Simulation summary

With rVV10, we obtain for a neutral Ge vacancy in GaGeSb (space group P-3m1) (24-atom cell) a near-Fermi-level density of states (DOS, window half-width ≈ 0.4 eV) of 0.295 states/eV per atom.

With LDA, we obtain for tetragonal MgTl2SiTe4(100) (space group I-42m) (12.5 Å film) a VBM depth below vacuum of 5.60 eV.

Calculations on tetragonal HfTiNiSi2 (space group I-4m2) with r2SCAN yield a computed E_LUMO − E_HOMO of 0.000 eV.

With r²SCAN+rVV10+SOC, we obtain for the Cu_Mg^0 defect in cubic MgLaCuZn (space group F-43m) (32-atom cell, from the pure elements) a formation energy E_f of 1.12 eV.

Calculations on monoclinic Sc2Si3Ge3 (space group C2/m) with r²SCAN+SOC yield a near-Fermi-level density of states (DOS, window half-width ≈ 0.4 eV) of 0.332 states/eV per atom.

Calculations on the Al_Cu^0 defect in tetragonal RuCuAl4 (space group P4/mmm) (under +0.75% of biaxial strain in the (001) plane, 24-atom cell) with PBEsol yield a near-Fermi-level density of states (DOS, window half-width ≈ 0.4 eV) of 0.474 states/eV per atom.

Calculations on orthorhombic Sc2Ru3In(100) (space group Cmmm) (6.6 Å film) with HSE06 yield a computed Eg of 0.00 eV.

With BEEF-vdW, we obtain for LaTi2Ir2 (space group I4/mmm) a near-Fermi-level density of states (DOS, window half-width ≈ 0.4 eV) of 0.916 states/eV per atom.

With PBEsol, we obtain for monoclinic Ba2Ag2Al2GaSn3 (space group C2) a near-Fermi-level density of states (DOS, window half-width ≈ 0.4 eV) of 0.366 states/eV per atom and a mixing energy relative to BaAgAlGa2 and BaAgAlSn2 in the Imm2 structure of -8.053 meV atom⁻¹.

With r2SCAN, we obtain for a neutral Zn interstitial in Ca2Pt4ZnSn3 (space group P-4m2) (30-atom cell) a near-Fermi-level density of states (DOS, window half-width ≈ 0.4 eV) of 0.426 states/eV per atom.

Calculations on the Pd_Rh defect (site 1 of 2) in tetragonal La8Rh5Co (space group I-4) (1 in 10) with r2SCAN yield a substitutional energy of -0.19 eV.

Calculations on the Zn_Sb^0 defect (8-fold site) in tetragonal SrZnSb2 (space group I4/mmm) (40-atom cell) with r2SCAN yield an average outward breathing displacement of the defect's nearest neighbours of -0.086 angstrom and a largest atomic shift in the host crystal of 0.379 angstrom.

In experiments on Ag2CdSiS4 (Pmn21), the band gap is 2.56 eV (powder, diffuse reflectance). Calculations on tetragonal Ag2CdSiS4 (space group I-42m) with SCAN+rVV10 yield a computed smallest valence-to-conduction band gap at the same k-point of 1.446 eV.

Calculations on MgAg8In2 (space group C2/m) with MS-PBEl yield a near-Fermi-level density of states (DOS, window half-width ≈ 0.4 eV) of 0.273 states/eV per atom.

With r2SCAN, we obtain for Pt2CuGa (space group P4/mmm) a compression modulus of 213 GPa.

With HSE06, we obtain for the (11-20) surface of NaCeSe2 (space group R-3m) (12.7 Å film) a computed Eg of 2.56 eV.

With PBEsol, we obtain for orthorhombic Fe2Rh2Pt5(001) (space group Fmmm) (11.5 Å film) a near-Fermi-level density of states (DOS, window half-width ≈ 0.2 eV) of 1.206 states/eV per atom, a spin polarisation near the Fermi level of 1.71 % and a maximum spin magnetic moment on a single atom of 3.214 Bohr magnetons.

With HISS, we obtain for the (001) surface of Pd4Al (space group P213) (13.2 Å film) a computed Eg of 0.00 eV.

Calculations on FeCoPt4Ni3 (space group Cm) with PET-OMat-S (machine-learned potential) yield a speed of sound (shear waves, polycrystal) of 2.498 km/s and a Debye temperature from elastic constants of 351.8 K.

Calculations on rhombohedral Sr2Ca2Pt2Pd (space group R3m) with PET-OMat-S (machine-learned potential) yield a mean atomic volume of 26.8 Å3/atom.

Calculations on NaScTi2O6 (space group R3) with DSH yield a computed Eg of 5.83 eV.

Calculations on the Si_As defect (site 1 of 2) in triclinic CaAsSe3 (space group P1) (1 in 6) with LDA yield a net magnetic moment of the simulation cell (spin only) of 1 Bohr magnetons and a maximum spin magnetic moment on a single atom of 0.409 Bohr magnetons.

With BLYP, we obtain for the Rh_Mg defect in akimotoite (magnesium metasilicate) (space group R-3) (1 in 14) a net magnetic moment of the simulation cell (spin only) of 1 Bohr magnetons.

With r2SCAN, we obtain for the Zn_Pt^0 defect in tetragonal ScPt2Zn (space group P4/mmm) (32-atom cell) a near-Fermi-level density of states (DOS, window half-width ≈ 0.4 eV) of 0.282 states/eV per atom.